Task: estimate the r²SCAN result for Au3Pd in I4/mmm (+0.75% [001] uniaxial strain).
Answer: atomic volume 16.9 A^3/atom

Task: estimate the LDA result for SnInAg6 in P4/mmm (biaxial ε∥ = +3%, (001) plane).
Answer: density of electronic states g(E) within roughly 0.2 eV on either side of the Fermi level 0.272 states/eV per atom and mean in-plane stress σ∥ (positive = tensile) 0.957 GPa

Q: What does PBE give for GaSc2YN4 in P4/mmm (biaxial ε∥ = -1.5%, (001) plane) (remark: doubtful: the gap is so narrow that the bands may be inverted)?
A: The harmonic average of the effective mass of holes over crystal directions is 0.319 m_e.

Q: What does SevenNet-0 (machine-learned potential) give for LuYSi2O7 in C2?
A: The E_f is -3.29 eV/atom.

Q: What does r²SCAN give for Al2Sc2As3N in I4/mmm?
A: The atomic volume is 17.5 A^3/atom.

Q: What does HSE06@PBE give for Sr2HfZrO6 in C2/m?
A: The calculated electronic band gap is 5.67 eV.

Task: estimate the optB88-vdW result for Al9HgMnMo in P-6m2.
Answer: density of electronic states g(E) within roughly 0.4 eV on either side of the Fermi level 0.603 states/eV per atom

Q: What does PET-OMAD-S (machine-learned potential) give for AuCu5Sn6 in P-3m1?
A: The atomic volume is 18.9 A^3/atom.

Task: estimate the PBE result for CuAl in Pmmn (biaxial ε∥ = +1.2%, (010) plane) (remark: without LO-TO splitting).
Answer: highest phonon wavenumber at q = 0 (without LO–TO splitting) 324 cm^-1

Task: estimate the PET-MAD-S 1.6 (machine-learned potential) result for Ge2Sb2Te5 in Cm (-3% [001] uniaxial strain).
Answer: E_strained − E_unstrained 5.664 meV/atom and uniaxial stress (tension positive) -1.920 GPa

Task: estimate the PBEsol result for TiO2-II in Pbcn (+1.2% biaxial strain in the (010) plane).
Answer: E_strained − E_unstrained 3.125 meV/atom and mean in-plane stress σ∥ (positive = tensile) 4.338 GPa

Experiment gives unstrained ScN (Fm-3m) a volume of 10.94 Å³/atom (diffraction).
Q: What does r²SCAN give for rock-salt ScN in Fm-3m (+3% [001] uniaxial strain)?
A: The atomic volume is 11.6 A^3/atom.

Measurements on TiBaO3 (Pm-3m) find a Young's modulus of 120 GPa (cubic, ceramic, above Tc), a C11 of 214 GPa (cubic), a C12 of 140 GPa (cubic) and a C44 of 119 GPa (cubic). Measurements on TiBaO3 (P4mm) find a Poisson's ratio of 0.3 (ceramic, poled, 5.55 g/cm3). Measurements on TiBaO3 (tetragonal, P4mm) find a shear modulus of 67 GPa (polycrystal, 293 K, isotropic average from single-crystal data).
Task: estimate the SevenNet-l3i5 (machine-learned potential) result for cubic TiBaO3 in Pm-3m.
Answer: Hill shear modulus 98.52 GPa, VRH-averaged elastic modulus E 245.7 GPa, elastic stiffness constant C11 272.5 GPa, elastic stiffness constant C12 106.6 GPa, elastic stiffness constant C44 110.5 GPa and Voigt-Reuss-Hill Poisson ratio ν_VRH 0.247

Task: estimate the SCAN result for cubic Laves phase PbAu2 (biaxial ε∥ = +1.2%, (110) plane).
Answer: E_strained − E_unstrained 1.887 meV/atom and mean in-plane stress σ∥ (positive = tensile) 1.269 GPa

Task: estimate the WC result for BaPbCl6 in R-3m (remark: doubtful: the cell is unstable against strain in DFT).
Answer: elastic stiffness constant C11 24.05 GPa, elastic stiffness constant C12 23.66 GPa, elastic stiffness constant C13 26.76 GPa, elastic stiffness constant C33 78.46 GPa and elastic stiffness constant C44 12.87 GPa

Q: What does RPBE give for FeAsS in P21/c (remark: doubtful)?
A: The effective mass of electrons is 2.56 m_e.

Task: estimate the r²SCAN result for an isolated sheet of GaS (keeping the GaSe lattice).
Answer: lowest q = 0 optical phonon frequency ν_opt (minus sign if imaginary) 71.90 cm^-1

Measurements on unstrained SnZnO3 (R3c) find a band gap of 3.4 eV.
Q: What does PBE0@PBE give for SnZnO3 in R3c (biaxial ε∥ = -2.4%, (0001) plane)?
A: The calculated lowest direct bandgap is 3.632 eV.

Q: What does PBEsol give for ZnCdSe2 in R3m (biaxial ε∥ = +1.5%, (0001) plane)?
A: The out-of-plane strain ε⊥ for the (0001) orientation is -1.128 %.

Task: estimate the SevenNet-0 (machine-learned potential) result for Cu2K3Rb3O2 in P-4m2.
Answer: elastic stiffness constant C44 9.79 GPa

Q: What does CHGNet 0.3.0 (machine-learned potential) give for HfGeO4 in Pmn21?
A: The lowest q = 0 optical phonon frequency ν_opt (minus sign if imaginary) is 78.28 cm^-1.

Experimentally, FeSi (P213) has a shear modulus of 116.5 GPa (ultrasonic interferometry with synchrotron X-rays), a Young's modulus of 310 GPa, a C11 of 346.3 GPa (single crystal, 6.5 K, ultrasonic pulse-echo), a C12 of 105.8 GPa (single crystal, 6.5 K, ultrasonic pulse-echo) and a C44 of 125.2 GPa (single crystal, 300 K).
Q: What does MACE-MPA-0 (machine-learned potential) give for B20 FeSi?
A: The Hill shear modulus is 127.0 GPa, the VRH-averaged elastic modulus E is 310.2 GPa, the elastic stiffness constant C11 is 360.4 GPa, the elastic stiffness constant C12 is 98.18 GPa, the elastic stiffness constant C44 is 124.3 GPa and the Voigt-Reuss-Hill Poisson ratio ν_VRH is 0.221.

Q: What does PBE give for an isolated sheet of MoO3?
A: The ionization energy is 8.49 eV.

Q: What does MACE-MPA-0+D3(BJ) (machine-learned potential) give for Hf3SnO8 in P-43m?
A: The longitudinal sound speed in the polycrystalline material is 5.460 km/s, the shear sound speed (polycrystalline) is 2.173 km/s and the θD from the mean sound velocity is 328.6 K.

Task: estimate the PBE result for Mo5W3N8 in C2/m (remark: doubtful: the cells may differ in a second way, such as a distortion that only some of them made, so their differences needn't come from the stated change).
Answer: density of electronic states g(E) within roughly 0.4 eV on either side of the Fermi level 0.444 states/eV per atom and ΔE vs. Cm order 10.68 meV/atom

Q: What does PET-OMAD-S+D3(BJ) (machine-learned potential) give for Zn5Mg3O8 in Pm (+2% [001] uniaxial strain)?
A: The E_strained − E_unstrained is 1.438 meV/atom and the uniaxial stress (tension positive) is 2.078 GPa.

Q: What does PBE give for Sn3Se4Te2 in C2/m (pressurized to 1.5 GPa)?
A: The lattice constant a is 6.848 angstrom, the b lattice parameter is 11.85 angstrom, the length of lattice vector c is 6.227 angstrom, the density ρ is 6.097 g cm⁻³, the mean distance to the closest neighbouring atom is 2.765 angstrom and the average nearest-neighbor distance at the 6-coordinate Sn site is 2.815 angstrom.

Task: estimate the PBE+D3(BJ) result for Mo3WS8 in P-6m2.
Answer: harmonic average of the effective mass of holes over crystal directions 0.722 m_e, Hill shear modulus 46.68 GPa, VRH-averaged elastic modulus E 112.5 GPa, elastic stiffness constant C11 237.6 GPa and elastic stiffness constant C12 54.75 GPa

Q: What does r²SCAN+rVV10 give for ZrCdO2Br2 in P4mm (pressurized to 4 GPa)?
A: The effective mass of electrons is 0.38 m_e.

Q: What does SevenNet-l3i5 (machine-learned potential) give for MoTi2TaCN3 in P3m1 (remark: without LO-TO splitting)?
A: The highest phonon wavenumber at q = 0 (without LO–TO splitting) is 617 cm^-1.

Task: estimate the r²SCAN result for Ca2In3As3 in P4mm (remark: doubtful: it includes the strain energy of another functional's geometry).
Answer: E_f -0.51 eV/atom

Q: What does PBE give for Sn3GeO8 in Cmmm (+2% uniaxial strain along [010])?
A: The harmonic average of the effective mass of holes over crystal directions is 1.589 m_e.